Computed values

At the LAK level, tetragonal TiRuIrSn [I-4m2] shows a formation energy of -0.62 eV per atom.
According to vdW-DF, trigonal Pd2CuAl3 [P-3m1] has a volume of 14.9 Å³ per atom.
According to PBEsol, CuInSe2 [P-4m2] (+1.5% biaxial strain in the (001) plane) has a lowest optical phonon at the zone centre (negative if imaginary) of 50.62 cm⁻¹, a mean lattice thermal conductivity at 300 K of 8.328 W/(m K), a lattice thermal conductivity across the c axis at 300 K of 8.853 W/(m K), a lattice thermal conductivity along the c axis at 300 K of 7.279 W/(m K) and a mean lattice thermal conductivity at 300 K with a single isotope of each element of 8.401 W/(m K). When unstrained CuInSe2 (I-42d) is measured, the thermal conductivity is 3.7 W/(m K) (298 K). When unstrained CuInSe2 (chalcopyrite, I-42d) is measured, the thermal conductivity is 3.7 W/(m K) (300 K).
At the r²SCAN level, Ag2Te [P212121] shows a highest zone-centre vibration of the computed cell of 160.7 cm⁻¹.
According to PBEsol, cubic Ag3PS4 [P-43m] (+1% biaxial strain parallel to (111)) has an energy relative to the unstrained cell of 1.072 meV/atom and a mean in-plane stress, positive in tension of 0.826 GPa.
According to r²SCAN, cubic V [Im-3m] (uniaxially strained by +1.5% along [111], zero transverse strain) (remark: doubtful) has a resistivity from phonons at 300 K (in the basal plane) of 34.14 μΩ cm, a resistivity from phonons at 300 K (along c) of 33.60 μΩ cm, an electron-phonon coupling constant λ of 2.155 and an electrons' mean free path at 300 K of 1.229 nm. Experimentally, unstrained V (Im-3m) has a resistivity of 19.7 μΩ cm (polycrystal, 293 K, handbook value). Experimentally, unstrained V (bcc, Im-3m) has a resistivity of 20 μΩ cm (298 K) and an electron–phonon coupling constant of 0.6.
According to r²SCAN, tetragonal AgAcPH [P4/nmm] has a volume of 19.1 Å³ per atom.
At the PBEsol level, CaAuO2 [C2/m] shows a hole mass (harmonic mean over directions) of 0.587 m_e, a shear modulus (Hill average) of 39.67 GPa, a Young's modulus (Hill average) of 105.6 GPa, a Poisson's ratio (Hill average) of 0.331 and a longitudinal speed of sound in a polycrystal of 4.407 km/s.
According to revTPSS, LaZnGe [P4/nmm] has a volume of 22.9 Å³ per atom.
According to SevenNet-l3i5 (machine-learned potential), tetragonal ZrNb3C4 [I4/mmm] has a shear modulus (Hill average) of 161.7 GPa, a Young's modulus (Hill average) of 404.7 GPa, an elastic constant C11 of 581.1 GPa, an elastic constant C12 of 120.0 GPa, an elastic constant C13 of 111.3 GPa and an elastic constant C33 of 592.9 GPa.
At the PBEsol level, tetragonal YZn3Al4 [P4/mmm] shows a volume of 17.7 Å³ per atom.
According to r²SCAN, orthorhombic NbW2C2N [Amm2] has a formation energy of -0.51 eV per atom.